When monoclinic Co1 O4 Ti1 V1 [Cm] is calculated with EV93, the density of states within about 0.2 eV of the Fermi level is 0.386 states/eV per atom and the largest spin moment on one atom is 2.351 μB.

We ran PBEsol on tetragonal Pd2 Ti1 [I4/mmm] (+3% uniaxial strain along [100]) and found that its theoretical band gap is 0.00 eV.

When trigonal Ge2 O6 Sn1 [P-31m] is calculated with r2SCAN, the density is 6.538 g/cm³, the mean distance to the nearest neighbour is 1.909 Å, the lattice constant a is 4.882 Å, the lattice constant c is 4.430 Å and the mean distance from the Sn site to its 6 nearest neighbours is 2.092 Å.

When Nb2Rh2AlSb [I-42d] is calculated with PET-OMAD-S (machine-learned potential), the lowest optical phonon at the zone centre (negative if imaginary) is 119.3 cm⁻¹.

We ran PBEsol on orthorhombic Lu1 N1 O2 Si1 [Imma] (on the lattice of LuTiNO2) and found that its onset of strong absorption (10 per μm) is 3.491 eV, its reflectance at 589 nm is 20.16 %, its refractive index at 589 nm is 2.630, its extinction coefficient at 589 nm is 0.022, its refractive index at 193 nm is 2.670 and its extinction coefficient at 193 nm is 1.355.

We ran mBEEF on FeCoSe3 [Cmc21] (remark: doubtful) and found that its density of states within about 0.2 eV of the Fermi level is 0.350 states/eV per atom.

When Au3In2 [Fddd] is calculated with TASK, the density of states within about 0.2 eV of the Fermi level is 0.268 states/eV per atom.

When ScVO4 (I41/amd) is measured, the optical gap is 3.49 eV (77 K, lowest band of the luminescence excitation spectrum). We ran DD-r2SCANH on scheelite-type ScVO4 [I41/a] and found that its theoretical smallest direct gap is 4.347 eV.

When TaPt3Se8 [C2/m] (at 2 GPa) is calculated with mBEEF, the density of states within about 0.4 eV of the Fermi level is 0.281 states/eV per atom.

We ran HSE06 on LaInHgS3 [Cmcm] (-1% uniaxial strain along [100]) and found that its theoretical smallest direct gap is 1.614 eV.

When tetragonal Al1 Ir1 O4 [I4₁md] is calculated with r2SCAN, the volume is 9.8 Å³ per atom.

We ran HSE06 on rhombohedral Pt6 Ta7 [R-3m] (-1.5% uniaxial strain along [11-20], other dimensions held) and found that its theoretical band gap is 0.00 eV.

When tetragonal Al2 Co1 Cr1 Pt2 Ti2 [P4mm] is calculated with PBEsol, the density of states within about 0.4 eV of the Fermi level is 0.624 states/eV per atom, the spin polarisation near the Fermi level is -0.46 %, the largest spin moment on one atom is 0.772 μB and the energy relative to the P-4m2 order is 46.61 meV/atom.

We ran r2SCAN on MoPt2Al4 [R-3m] and found that its volume is 15.6 Å³ per atom.

When RhCo7 [Fm-3m] (+4.5% biaxial strain in the (001) plane) is calculated with PBEsol, the net magnetic moment is 1.57 μB per atom.

When tetragonal Cd1 Se4 Sn2 Zn1 [I-42m] is calculated with rev-vdW-DF2, the theoretical band gap is 0.16 eV.

When tetragonal Al1 B4 N5 [I-4] (-3% uniaxial strain along [001]) is calculated with TPSS, the mean electron effective mass is 0.45 electron masses.

When monoclinic C1 Fe1 Si1 [C2/m] is calculated with MACE-MPA-0 (machine-learned potential) (remark: not the ground state; doubtful: it relaxed to a cell whose proportions differ from the given one's by over 8%), the shear modulus (Hill average) is 50.96 GPa, the Young's modulus (Hill average) is 133.2 GPa, the Poisson's ratio (Hill average) is 0.307, the longitudinal speed of sound in a polycrystal is 5.660 km/s, the transverse speed of sound in a polycrystal is 2.988 km/s and the elastic Debye temperature is 472.9 K.

When Ta2Cd [I4/mmm] is calculated with PBEsol, the elastic constant C44 is 92.23 GPa.

We ran r2SCAN on orthorhombic Cl1 Cs2 I3 Pb1 [Immm] and found that its mean electron effective mass is 0.22 electron masses.

When tetragonal In2 Mn1 [P4/mmm] is calculated with PBEsol, the volume is 20.4 Å³ per atom.

When trigonal Cu1 F6 In1 Rb1 [P-31c] is calculated with PBEsol, the theoretical band gap is 0.00 eV.

We ran SevenNet-0 (machine-learned potential) on trigonal Al1 Se2 [P-3m1] (remark: doubtful: it includes the strain energy of another functional's geometry) and found that its formation energy is -0.50 eV per atom.

We ran PBEsol on monoclinic Bi2 In1 Sn2 Tl1 [Cm] and found that its lattice constant a is 11.77 Å, its lattice constant b is 13.55 Å, its lattice constant c is 10.34 Å, its density is 9.520 g/cm³, its mean distance to the nearest neighbour is 3.326 Å and its β of the conventional cell is 124.5 °.

In the lab, unstrained Cu3AsS4 (Pmn21) shows a volume of 18.27 Å³/atom (diffraction). When Cu3AsS4 [P-43m] (-1% biaxial strain in the (111) plane) is calculated with r2SCAN, the volume is 17.9 Å³ per atom.

We ran PBEsol on Au12Zn3Cu [Im-3m] (-1.2% biaxial strain in the (001) plane) (remark: doubtful: the k-mesh, or the interpolation on it, may be too coarse) and found that its density of states within about 0.4 eV of the Fermi level is 0.322 states/eV per atom.

When cubic Al1 Cu1 Ir1 Zr1 [F-43m] is calculated with r2SCAN, the density of states within about 0.4 eV of the Fermi level is 0.585 states/eV per atom.

We ran r2SCAN on trigonal Cd1 Mg7 S5 Se3 [P3m1] and found that its formation energy is -1.47 eV per atom.

When rhombohedral C1 Si5 [R32] is calculated with HSE06, the theoretical smallest direct gap is 1.512 eV.

When PdRu6Sn4 [P3m1] (at 9 GPa) is calculated with vdW-DF2 (remark: doubtful), the volume is 17.7 Å³ per atom.

In experiments on YPd3 (Pm-3m), the band gap is 0 eV (a metal, no gap). When L12 YPd3 [Pm-3m] is calculated with LDA, the theoretical band gap is 0.00 eV.

We ran HSE06 on KBrCl6 [C2/m] and found that its theoretical smallest direct gap is 3.142 eV.